First-principles data

Formula & Symmetry & System & Method & Remark & Result & lab value \\
\hline
TiSiO4 & F-43m & on the lattice of ZrSiO4 & PBEsol & - & mean distance to the nearest neighbour 1.723 Å; mean distance from the Ti site to its 4 nearest neighbours 1.879 Å & - \\
In$_{2}$PAs & P$\bar{4}$m2, no. 115 & - & HSE06 & - & theoretical smallest direct gap 0.717 eV & - \\
Pb3MgS4 & R-3m & - & PET-MAD-S 1.6 (machine-learned potential) & - & bulk modulus 60 GPa & - \\
Zn$_{10}$CdCa & P6/mmm, no. 191 & - & MACE-MPA-0 (machine-learned potential) & - & bulk modulus 54 GPa & - \\
PtNiSi2 & P4mm & +1% uniaxial strain along [100] & PET-OMat-S (machine-learned potential) & - & volume 13.3 Å³ per atom & - \\
MnP-type NiSi & Pnma & - & PBEsol & - & lattice constant a 5.081 Å; lattice constant b 3.376 Å; lattice constant c 5.506 Å; density 6.103 g/cm³; mean distance to the nearest neighbour 2.264 Å; shortest distance from Si to its first shell of neighbours 2.264 Å & a = 5.182, b = 3.334, c = 5.619 Å (powder X-ray diffraction, on the paper's own axes), density 5.92 g/cm³ \\
VPbO$_{3}$ & Pm$\bar{3}$m, no. 221 & keeping the PbSbO$_{3}$ lattice & PBE & - & mean distance to the nearest neighbour 2.287 Å; mean distance from the V site to its 6 nearest neighbours 2.112 Å & - \\
SiPb & Fm$\bar{3}$m, no. 225 & - & r2SCAN & - & theoretical band gap 0.00 eV & - \\
palladium (Pd) & - & - & PBE & - & volume 15.2 Å³ per atom & volume 14.75 Å³/atom (diffraction) \\
Sc2Hf5ZrN2 & Amm2 & -2.25% biaxial strain in the (100) plane & PBEsol & - & theoretical band gap 0.00 eV & - \\
GeBiSbS4 & - & sheet, +4% uniaxial strain in its plane, at right angles to a shortest lattice vector & rev-vdW-DF2 & - & energy relative to the unstrained cell 6.727 meV/atom; uniaxial stress, positive in tension 2.952 N/m & - \\
HgCdS$_{2}$ & P3m1, no. 156 & (10$\bar{1}$0) in-plane biaxial strain of -1.2% & PBEsol & - & volume 24.9 Å³ per atom & - \\
SnSi$_{7}$ & P$\bar{4}$3m, no. 215 & - & LAK & - & theoretical band gap 0.75 eV & - \\
MoSi2-type Au2Al & I4/mmm & -2% uniaxial strain along [001] & PBEsol & - & lattice constant a 3.355 Å; lattice constant c 8.589 Å; density 14.46 g/cm³; mean distance to the nearest neighbour 2.726 Å; shortest distance from Al to its first shell of neighbours 2.735 Å; longest distance from Al to its first shell of neighbours 3.355 Å & - \\
B$_{5}$N$_{2}$As$_{3}$ & Imm2, no. 44 & - & PET-MAD-S 1.6 (machine-learned potential) & without LO-TO splitting & highest zone-center phonon frequency 949 cm⁻¹ & - \\
AlGaInSb$_{3}$ & P3m1, no. 156 & +2.4% [11$\bar{2}$0] uniaxial strain & PBEsol & without LO-TO splitting & highest zone-center phonon frequency 309 cm⁻¹ & - \\
Ge$_{4}$ScBi$_{3}$Te$_{10}$ & Pm, no. 6 & (001) in-plane biaxial strain of +1.5% & r2SCAN & - & mean in-plane stress, positive in tension 1.300 GPa & - \\
Ti$_{5}$Hf$_{2}$N$_{7}$ & C2/m, no. 12 & ordered C2/m structure with 52% unlike-atom pairs & PBEsol & - & volume 10.0 Å³ per atom & - \\
Ti$_{3}$Zr$_{2}$N$_{5}$ & I4/mmm, no. 139 & (001) in-plane biaxial strain of -1.5% & PBE & - & volume 10.6 Å³ per atom & - \\
Ti$_{2}$BaSrO$_{6}$ & P4/mmm, no. 123 & - & MACE-MPA-0 (machine-learned potential) & - & volume 12.7 Å³ per atom & - \\
WO$_{2}$F & P4/mmm, no. 123 & - & LDA & - & lattice constant a 3.770 Å; lattice constant c 3.978 Å; density 6.895 g/cm³; mean distance to the nearest neighbour 1.911 Å & - \\
K2PdCl4 & P4/mmm & +3.6% biaxial strain in the (100) plane, other dimensions held & PBEsol & - & energy relative to the unstrained cell 6.393 meV/atom; mean in-plane stress, positive in tension 1.024 GPa & - \\
Mn$_{2}$AsPS$_{6}$ & - & two-dimensional (2D) nanosheet, strained +6% along both in-plane axes & r2SCAN & - & net magnetic moment 0.80 μB per atom & - \\
Ga$_{5}$BN$_{6}$ & R3, no. 146 & - & PBEsol & - & volume 10.3 Å³ per atom & - \\